Computed values

We ran r²SCAN on Ga2S in P-3m1 and found that its relative width of the superconducting gap distribution on the Fermi surface in r2SCAN, with any spin-orbit coupling correction is 28 %, its clean-limit λL (r2SCAN, SOC-corrected where applicable) is 42 nm, its r2SCAN superconducting coherence length in the clean limit, including any spin-orbit correction is 108 nm, its product λ⟨ω²⟩ of EPC constant and mean square phonon frequency in r2SCAN, with any SOC correction is 225 meV², its ω_log (r2SCAN, with any SOC correction) is 13.9 meV and its pair-breaking current density in the absence of defects is 53.8 MA/cm². We ran r²SCAN on a (011) slab of YWN2 in Pnma and found that its work function is 2.29 eV. We ran r²SCAN on Nb8V in I4/mmm and found that its crystal density is 8.31 g/cc, its energy above the lowest-energy combination of other phases is 24 meV per atom, its cohesive energy per atom is 6.22 eV/atom and its DOS(EF) is 1.23 per eV per atom. We ran r²SCAN on a (011) slab of PrAu2In4 in Pnma (remark: perhaps lowered by a distortion) and found that its surface energy γ is 0.87 J m⁻². When Sn3SiO8 in Immm is calculated with r²SCAN, the E_form is -2.02 eV/atom. We ran HSE06 on defect chalcopyrite ZnGa2Te4 in I-4 (temperature: 700, grain: 20) and found that its HSE06 κph(700 K) along the crystallographic c axis from the Peierls–Boltzmann equation is 2.36 W/(m K). We ran r²SCAN on half-Heusler ThNiSn and found that its lattice contribution to the thermal conductivity along a at 300 K (Boltzmann transport, r2SCAN functional) is 6.58 W/(m K), its κL along b at 300 K (r2SCAN, phonon BTE) is 6.58 W/(m K), its κL along c at 300 K (r2SCAN-BTE) is 6.58 W/(m K), its phonon MFP at 50% of cumulative κL at 300 K from the Boltzmann transport equation with r2SCAN is 28.9 nm, its directionally averaged lattice thermal conductivity κl at 300 K for a monoisotopic composition (Peierls–Boltzmann equation, r2SCAN) is 6.68 W/(m K) and its r2SCAN BTE 4ph share of heat-carrying phonon scattering at T = 300 K is 7.4 %. When In3HfO6 in R-3 is calculated with r²SCAN, the Fermi-surface variation of the superconducting energy gap Δ calculated with r2SCAN is 16 %, the r2SCAN superconducting coherence length in the clean limit is 66 nm, the λL (clean limit, r2SCAN) is 113 nm, the r2SCAN product λ⟨ω²⟩ of EPC constant and mean square phonon frequency is 640 meV² and the logarithmic average phonon frequency ω_log is 22.9 meV. When delafossite CuFeO2 is calculated with r2SCANh (remark: the magnetic order is undecided), the max. atomic moment is 3.99 μ_B and the saturation magnetic polarisation Js is 0.00 T. In experiments on CuFeO2 (R-3m), the ordered moment is 4.4 μB (for Fe, by neutron diffraction) and the saturation moment per atom is 1.25 μB (delafossite, rhombohedral, powder, in a saturating field, 8 K, pulsed-field magnetization). We ran HSE06 on LuMoO4 in P-1 and found that its net magnetic moment μ is 0.00 μB/atom. When MgCd4Se5 in I-4 is calculated with G₀W₀@r2SCAN (with r2SCAN's spin-orbit coupling added), the calculated minimum direct band gap (G0W0+SOC) is 2.13 eV and the calculated energy difference between the lowest direct and fundamental quasiparticle gaps (G₀W₀ including spin–orbit coupling) is 0.00 eV. We ran Boltzmann equation in r2SCAN on LiGaS2 in Pna21 and found that its relative coherence contribution to the lattice thermal conductivity at 300 K (BTE, r2SCAN) is 1.24 %, its max-to-min anisotropy ratio of the phonon thermal conductivity at 300 K from r²SCAN BTE calculations is 1.26, its r2SCAN BTE phonon thermal conductivity κph in the direction of poorest heat conduction at 300 K is 10.71 W/(m K), its average phonon linewidth-to-frequency ratio at 300 K from the Boltzmann transport equation with r2SCAN is 0.88 % and its isotropic average of the lattice thermal conductivity at 300 K at the r2SCAN level is 12.0 W/(m K). Measurements on it find a thermal conductivity of 8.44 W/(m K) (along a, 296.5 K, laser flash).